Q: What does revPBE give for Mn3B4 [Immm]?
A: The Mn spin moment is 1.76 μ_B.
As measured, it has an ordered moment of 2.92 μB (for Mn, the larger of two Mn sites' saturated moments, by neutron diffraction).

Q: What does DFT-PBE give for Mn3Sn [P63/mmc]?
A: The Mn spin moment is 2.57 μ_B.
When it is measured, the ordered moment is 3 μB (hexagonal, AB-stacked breathing kagome, for Mn, neutron diffraction).

Q: What does r2SCAN+D4 give for LiMnPO4 [Pnma]?
A: The Mn spin moment is 4.19 μ_B.
Measurements on it find an ordered moment of 5.2 μB (olivine, for Mn, neutron diffraction).

Task: estimate the DFT-PBEsol result for half-Heusler MnPtSn [F-43m].
Answer: Mn spin moment 3.60 μ_B
In the lab, it shows an ordered moment of 3.52 μB (cubic half-Heusler, for Mn, 2 K, powder neutron diffraction).

Task: estimate the vdW-DF3-opt2 result for Mn3Ta2O8 [I41/a].
Answer: Mn spin moment 4.05 μ_B

Task: estimate the hybrid DFT (HSE06) result for hauerite (MnS2) [Pa-3].
Answer: Mn spin moment 4.42 μ_B
When MnS2 (Pa-3) is measured, the ordered moment is 5 μB (pyrite, for Mn).

Q: What does DFT-PBE give for MnV2O4 [Fd-3m]?
A: The Mn spin moment is 3.70 μ_B and the V spin moment is 1.39 μ_B.
Measurements on it find an ordered moment of 4.2 μB (for Mn, roughly, at 5 K, by neutron diffraction, on a powder) and an ordered moment of 1.3 μB (for V, roughly, at 5 K, by neutron diffraction, on a powder).

Q: What does hybrid DFT (HSE06) give for β-MnB?
A: The Mn spin moment is 3.27 μ_B.

Task: estimate the BLYP result for B20 MnSi [P213].
Answer: Mn spin moment 1.01 μ_B
Experimentally, it has an ordered moment of 0.4 μB (B20, for Mn, approximate, low-temperature helical phase).

Task: estimate the r2SCAN+D4 result for D03 Mn3Si.
Answer: Mn spin moment 3.04 μ_B
In the lab, it shows an ordered moment of 0.19 μB (DO3, for Mn, A,C site).

Q: What does DFT-PBE give for CsMnBr3 [P63/mmc]?
A: The Mn spin moment is 4.37 μ_B.
As measured, it has an ordered moment of 3.3 μB (for Mn, extrapolated to 0 K, by neutron scattering).

Q: What does revPBE+D3 give for Mn15Si26 [I-42d]?
A: The Mn spin moment is 0.00 μ_B.

Q: What does HSE06+D3 give for BaMnF4 [Cmc21]?
A: The Mn spin moment is 4.20 μ_B.
Experiment gives BaMnF4 (Cmc21) an ordered moment of 4.8 μB (for Mn, neutron diffraction).

Task: estimate the PBE0 result for MnSn2 [I4/mcm].
Answer: Mn spin moment 4.12 μ_B
Experimentally, MnSn2 (I4/mcm) has an ordered moment of 2.3 μB (tetragonal, for Mn, neutron diffraction).

Q: What does AM05 give for MnNi [P4/mmm]?
A: The Mn spin moment is 2.79 μ_B and the Ni spin moment is 0.00 μ_B.
In the lab, MnNi (tetragonal, P4/mmm) shows an ordered moment of 4 μB (for Mn, 0 K).

Task: estimate the HSE06+D3 result for TbMnO3 [Pnma] (remark: 4f moments left out).
Answer: Mn spin moment 3.26 μ_B
In the lab, it shows an ordered moment of 3.9 μB (single crystal, for Mn, 15 K, neutron diffraction).

Q: What does vdW-DF2 give for h-HoMnO3 (remark: 4f moments left out)?
A: The Mn spin moment is 3.08 μ_B.
When it is measured, the ordered moment is 3.5 μB (hexagonal, for Mn, 4.2 K).

Task: estimate the r2SCAN+rVV10 result for Cu2MnIn [Fm-3m].
Answer: Mn spin moment 3.95 μ_B

Task: estimate the HSEsol result for spinel MnFe2O4 [Fd-3m].
Answer: Mn spin moment 3.90 μ_B and Fe spin moment 4.00 μ_B
When it is measured, the ordered moment is 4.6 μB (spinel, for Mn, 4.2 K, tetrahedral A site, neutron diffraction) and the ordered moment is 4.6 μB (spinel, for Fe, 4.2 K, octahedral B-site average, about 90% Fe, rest Mn, neutron diffraction).

Task: estimate the r2SCAN+rVV10 result for tetragonal spinel ZnMn2O4.
Answer: Mn spin moment 3.23 μ_B

Q: What does r2SCAN+D3 give for monoclinic perovskite BiMnO3 [C2/c]?
A: The Mn spin moment is 3.79 μ_B.
In the lab, BiMnO3 (monoclinic perovskite, C2) shows an ordered moment of 3.2 μB (for Mn, 20 K, neutron powder diffraction).

Q: What does HSEsol give for rock-salt MnO?
A: The Mn spin moment is 4.21 μ_B.
When it is measured, the ordered moment is 5 μB (for Mn, neutron diffraction).

Q: What does DFT-PBE give for Mn2ZnAs2 [P-3m1]?
A: The Mn spin moment is 3.30 μ_B.

Q: What does PBE0 give for L21 Mn2VAl?
A: The Mn spin moment is 3.89 μ_B and the V spin moment is 2.51 μ_B.
In the lab, Mn2VAl (Fm-3m) shows an ordered moment of 1.5 μB (for Mn, give or take 0.3, by neutron diffraction) and an ordered moment of 0.9 μB (for V, by neutron diffraction).